Simulation summary

Hg$_{2}$Zn$_{2}$Se$_{3}$Te (C2, no. 5) by HSE06 (remark: doubtful: it includes the strain energy of another functional's geometry) => heat of formation -0.54 eV atom⁻¹
Ti$_{3}$MoCo$_{2}$ (P$\bar{3}$m1, no. 164) by MACE-MPA-0 (machine-learned potential) => C$_{44}$ 67.03 GPa, Hill-averaged Poisson ratio 0.343, polycrystalline P-wave velocity 6.145 km s⁻¹, isotropic aggregate V$_{S}$ 3.001 km s⁻¹, θ$_{D}$ from the mean sound velocity 416.6 K
La$_{3}$Cu$_{2}$Zn$_{4}$ (C2/m, no. 12) by HSE06 => heat of formation -0.30 eV atom⁻¹
C$_{2}$H$_{5}$N$_{7}$O$_{4}$ (P2$_{1}$/c, no. 14), pressure: 0.5 GPa by rVV10 (remark: without LO-TO splitting) => top zone-centre optical mode 3302 cm-1
VWNb2S8 (Cmmm) by r2SCAN => heat of formation -0.92 eV atom⁻¹
DyTlSe2 (R-3m) by PBEsol (remark: doubtful) => near-Fermi-level density of states (DOS, window half-width ≈ 0.2 eV) 1.608 states/eV per atom
NaLiTa$_{2}$O$_{6}$ (R3, no. 146), R3-type order, 23% pairs of dissimilar atoms by r2SCAN+D3(BJ) => total energy with respect to the R3 configuration with 100% unlike-atom pairs 212.4 meV/atom
L10 NiFe (P4/mmm), +2.25% shear strain between [100] and [001] by LDA => near-Fermi-level density of states (DOS, window half-width ≈ 0.2 eV) 0.714 states/eV per atom, avg. Fermi velocity v$_{F}$ 4.126 10⁵ m/s, degree of spin polarisation around E$_{F}$ -18.85 %, maximum local spin moment 2.409 Bohr magnetons [experiment: unstrained NiFe (alloy, Fm-3m): ordered moment 2.6 μB (for Fe, neutron diffuse scattering)]
dimanganese nitride (Mn$_{2}$N) (P6$_{3}$/mmc, no. 194) by r2SCAN => C$_{33}$ 728.1 GPa, C$_{44}$ 175.4 GPa, Hill-averaged Poisson ratio 0.255, polycrystalline P-wave velocity 8.790 km s⁻¹, isotropic aggregate V$_{S}$ 5.039 km s⁻¹, θ$_{D}$ from the mean sound velocity 813.9 K
Mg$_{2}$AgAu$_{3}$Cu$_{10}$ (Cm, no. 8) by PET-MAD-S 1.6 (machine-learned potential) (remark: without LO-TO splitting) => top zone-centre optical mode 400 cm-1
VNbTaO6 (P42nm) by WC (remark: not the ground state) => near-Fermi-level density of states (DOS, window half-width ≈ 0.4 eV) 0.364 states/eV per atom, degree of spin polarisation around E$_{F}$ 43.43 %, maximum local spin moment 2.197 Bohr magnetons
indium niobate (InNbO$_{4}$) (P2/c, no. 13), +1.5% [010] uniaxial strain by PET-OMat-S (machine-learned potential) => elastic strain energy 1.261 meV/atom, uniaxial tensile stress (negative in compression) 2.102 GPa
Ba3Sr3Pb2SbGe3 (C2), +2% biaxial strain in the (010) plane by HSE06 => calculated bandgap 0.00 eV
YIn$_{3}$AlN$_{5}$ (R3m, no. 160) by r2SCAN+D3(BJ)-ATM (remark: doubtful) => static dielectric constant κ 12.5
SnTe (P63/mmc), started as wurtzite by HSE06 (remark: doubtful: it includes the strain energy of another functional's geometry) => ΔE relative to the NiAs-type structure 79.95 meV/atom
PbH$_{3}$Br (Cmc2$_{1}$, no. 36) by rVV10 (remark: doubtful) => directionally averaged hole effective mass (harmonic mean) 1.004 m0
ordered W$_{0.25}$Mo$_{0.75}$N (C2/m, no. 12), -1% [001] uniaxial strain by r2SCAN => atomic volume 10.0 Å^3/atom
Zr$_{2}$Te (P6$_{3}$/mmc, no. 194), in the Ti$_{2}$Te lattice by HSE06 => calculated bandgap 0.00 eV
Mg2Cd2ZnTe5 (R3m) by LDA (remark: doubtful: it includes the strain energy of another functional's geometry) => heat of formation -0.42 eV atom⁻¹
ScTaS$_{4}$ (P2/m, no. 10), (100)-plane biaxial strain: +1.6% by LDA (remark: doubtful: the gap is so narrow that the bands may be crossed or inverted) => calculated bandgap 0.13 eV
Ba3ZrTiRuO9 (Amm2) by HSE06 => calculated bandgap 0.00 eV
ThFe$_{2}$Si$_{2}$ (I4/mmm, no. 139), -2.4% [100] uniaxial strain by r2SCAN+rVV10 => near-Fermi-level density of states (DOS, window half-width ≈ 0.2 eV) 0.609 states/eV per atom
ordered Ta$_{0.5}$Nb$_{0.5}$W$_{3}$ (P4/mmm, no. 123) by PET-OMat-S (machine-learned potential) => atomic volume 16.6 Å^3/atom
Hf2ZrSe5Te (P3m1) by HSE06 => near-Fermi-level density of states (DOS, window half-width ≈ 0.2 eV) 0.056 states/eV per atom